* zinc-blende ZnO, +1% biaxial strain in the (001) plane: Tersoff (force field) volume 11.9 Å³ per atom [experiment: unstrained ZnO (P63mc): volume 11.90 Å³/atom (293 K, diffraction)]
* LiInSe2 (R-3m): PBEsol volume 21.1 Å³ per atom
* ordered Mg0.5Zn0.5O (P-6m2), -2% biaxial strain in the (0001) plane: r2SCAN+D3(BJ) hole mass (harmonic mean over directions) 1.018 m_e
* GaAl2As3 (P3m1): HSE06@PBE computed smallest direct gap 1.888 eV
* ordered Zr0.75Ti0.25N (Pm-3m): PBE density of states within about 0.2 eV of the Fermi level 0.387 states/eV per atom
* ordered In0.5Ga0.5N (P-4m2): PET-MAD-S 1.6 (machine-learned potential) mean lattice thermal conductivity at 300 K 70.56 W/(m K), lattice thermal conductivity across the c axis at 300 K 78.94 W/(m K), lattice thermal conductivity along the c axis at 300 K 53.78 W/(m K), mean lattice thermal conductivity at 300 K with a single isotope of each element 74.57 W/(m K)
* zinc-blende cadmium selenide (F-43m), at 4.5 GPa: GW (G0W0@PBEsol) computed band gap 1.40 eV [experiment: CdSe (zincblende, F-43m) at ambient pressure: band gap 1.67 eV]
* δ′-niobium nitride (P63/mmc): PBEsol computed band gap 0.00 eV [experiment: NbN (phase not stated): band gap 0 eV (a metal, no gap)]
* NbTi3N4 (Cmmm): PBEsol (remark: without LO-TO splitting) highest zone-center phonon frequency 613 cm⁻¹
* ordered Co2Hf0.5Zr0.5Si2 (Cmmm): vdW-DF-cx (remark: doubtful: it includes the strain energy of another functional's geometry) formation energy -0.81 eV per atom
* Mg3NF3 (Pm-3m): PBE (remark: without LO-TO splitting) highest zone-center phonon frequency 559 cm⁻¹
* CaBe2P2 (P-3m1): PBEsol density 2.548 g/cm³, mean distance to the nearest neighbour 2.349 Å, lattice constant a 3.715 Å, lattice constant c 6.547 Å, mean distance from the Be site to its 7 nearest neighbours 2.425 Å [experiment: a = 3.76, c = 6.641 Å (Guinier X-ray powder diffraction)]
* LaZn (Pm-3m), at 6 GPa: LDA density of states within about 0.2 eV of the Fermi level 0.904 states/eV per atom, mean Fermi velocity 5.089 10⁵ m/s
* rhombohedral germanium telluride, +1% biaxial strain in the (0001) plane: PET-OMAD-S (machine-learned potential) energy relative to the unstrained cell 1.198 meV/atom, mean in-plane stress, positive in tension 0.721 GPa
* SnGe (F-43m): PET-OMAD-S (machine-learned potential) bulk modulus 49 GPa
* CaBe2Sb2 (P-3m1): PET-MAD-S 1.6 (machine-learned potential) (remark: without LO-TO splitting) highest zone-center phonon frequency 394 cm⁻¹